Calculated properties

Compound; Symmetry; System; Theory; E_f [eV atom⁻¹]; experiment
Lu3AuO6; C2/m; -; r2SCAN; -2.96; -
Fr2TaOF5; Cmc21; -; r2SCAN+rVV10; -3.34; -
ZrMn2 Laves phase; -; no spin; r2SCAN; 0.14; ZrMn2 (P63/mmc): formation enthalpy -74.1 kJ/mol (powder, high-temperature direct synthesis calorimetry)
NiMnSe2; No. 166; -; r2SCAN; -0.59; -
La2O2Se; Amm2; -; PBE; -2.59; -
Li4Si3O8; P-4; -; r2SCAN; -2.74; -
MgFeS2; No. 123; -; r2SCAN; -1.01; -
HfPtSn; No. 216; no spin; r2SCAN; -1.08; -
VNiP; No. 129; -; r2SCAN; -0.76; -
Bi2Po2Te; No. 166; -; r2SCAN+D4; -0.21; -
ZrGa3Al; No. 123; -; PBE; -0.36; -
TiBe2C2; P-3m1; -; r2SCAN; -0.55; -